DFT results

PtTiS4 (P2/m) by r2SCAN → calculated energy band gap 0.4 eV
Pb2SiC (P-6m2) by r2SCAN → calculated energy band gap 0.0 eV
GaP (R-3m), -2.4% biaxial strain in (10-10), no Poisson relaxation by HSE06@PBE → calculated energy band gap 1.4 eV [experimental value: unstrained GaP (zincblende, F-43m): band gap 2.27 eV (300 K)]
ordered In0.75Ga0.25Se (P3m1) by PBE+D3(BJ) → calculated energy band gap 0.3 eV
epsilon-FeSi (P2_13), +1.6% biaxial strain in (001), no Poisson relaxation by HSEsol (remark: doubtful: the k-points may have missed a band edge, or a crossing of bands) → calculated energy band gap 1.4 eV [experimental value: unstrained FeSi (B20, P213): band gap 0.06 eV (approximate value)]
Ti3SrBa2O9 (Pmm2) by PBEsol → calculated energy band gap 1.8 eV
InScYN3 (Imm2) by PBE → calculated energy band gap 1.2 eV
Sr2HgB2O6 (R-3m), -1% biaxial strain in the (0001) plane by HSE06@PBE → calculated energy band gap 3.1 eV
L10 CuNi by SCAN → calculated energy band gap 0.0 eV
Te4Se5 (P1), -0.75% biaxial strain in the (100) plane by PBEsol → calculated energy band gap 0.0 eV
IrRu (R-3m) by optB88-vdW → calculated energy band gap 0.0 eV
zinc-blende SiGe (F-43m), +1% uniaxial strain along [111] by HSE06 → calculated energy band gap 1.1 eV [experimental value: Si0.5Ge0.5 (alloy, amorphous): optical gap 1.45 eV (film, hydrogenated a-Si,Ge:H, about 50 at.% Ge, glow discharge, Tauc plot)]
Sn2Cu3Ag3 (Pm), (001) plane strained biaxially by +1.5% by PBEsol → calculated energy band gap 0.0 eV
ordered W0.5Mo0.5S2 (Pm), (001) plane strained biaxially by -2.4% by PBEsol → calculated energy band gap 0.0 eV [experimental value: unstrained W0.5Mo0.5S2 (alloy, P63/mmc): band gap 1.4 eV (photoluminescence at ambient conditions)]
w-BN (P6_3mc), uniaxially strained by +1% along [0001] by GLLB-SC → calculated energy band gap 7.7 eV [experimental value: unstrained BN (hexagonal, P63/mmc): band gap 6.4 eV (approximate)]
cubic perovskite SnPbO3 (Pm-3m), under 6 GPa pressure by GW (G0W0@PBE) → calculated energy band gap 2.8 eV [experimental value: SnPbO3 (Fd-3m) at ambient pressure: band gap 2.8 eV (powder, UV-vis diffuse reflectance)]